First-principles data

compound; space group; case; functional; remark; average volume per atom [A^3/atom]; observed
Pt6AgAuZn4; I4/mmm; -; r2SCAN meta-GGA; -; 15; -
ordered Sn0.75Ge0.25Te0.125Se0.875; I4/mmm; -; PET-OMAD-S (machine-learned potential); -; 26; -
rutile TiO2; -; -; Buckingham (force field); -; 10; volume = 10.39 Å³/atom (300 K, diffraction)
ZnF2; Fm-3m; -; CHGNet 0.3.0 (machine-learned potential); -; 11; ZnF2 (P42/mnm): volume = 11.55 Å³/atom (diffraction)
Pb3Hg2S5; I4/mmm; -; MACE-MPA-0 (machine-learned potential); -; 25; -
Zr5Al2C3; R-3m; -; DFT-LDA; -; 16; -
ordered Sn0.5Ge0.5Se0.5Te0.5; R3m; +2% uniaxial deformation along [0001]; r²SCAN+rVV10; -; 28; -
HfPtSe4; P1; ordering with Cm symmetry, 67% of pairs unlike; r²SCAN+D3(BJ); -; 23; -
Fe2PdAl2B2; Cmmm; -; PET-OMat-S (machine-learned potential); -; 11; -
ordered Mg0.5Zn0.5LaIn; C2/m; -; r²SCAN+SOC; -; 28; -
CCl3F3Ge; C2/m; +1% uniaxial deformation along [100]; r²SCAN+rVV10+SOC; -; 21; -
Zr2WRu3Si3; Amm2; -1.5% biaxial strain parallel to (001); DFT (PBEsol); -; 15; -
La4Pd3Rh; P-1; +2% biaxial strain parallel to (001); HSE06 hybrid DFT; -; 26; -
V10NbW; P2/m; -; PET-MAD-S 1.6 (machine-learned potential); -; 14; -
ordered Cd0.5Hg0.25Mg0.25Te; Cm; -; DFT-LDA; -; 33; -
Mg3LuTi2N3O3; C2/m; -; r2SCAN meta-GGA; -; 10; -
ordered KTa0.75Nb0.25O3; Im-3m; -; HSE06 hybrid DFT; -; 13; -
In2Ga3AlAs6; P1; ordering with C2 symmetry, 43% of pairs unlike; r2SCAN meta-GGA; -; 25; -
ordered CdS0.5Se0.25Te0.25; P3m1; -1% uniaxial deformation along [0001]; MACE-MPA-0 (machine-learned potential); -; 30; -
ordered In0.125Al0.875P0.25As0.75; Pm; -; DFT (PBEsol); -; 23; -
Nb4VRh5; P4/mmm; +1.5% biaxial strain parallel to (001); r2SCAN meta-GGA; -; 15; -
PdCuSn4; P4/mmm; +1.5% uniaxial strain along [001]; HSE06 hybrid DFT; -; 23; -
Zr2C; P-3m1; -; HSE06 hybrid DFT; -; 17; -
ordered MoReS1.5Te2.5; P3m1; -; r²SCAN+rVV10; doubtful; 23; -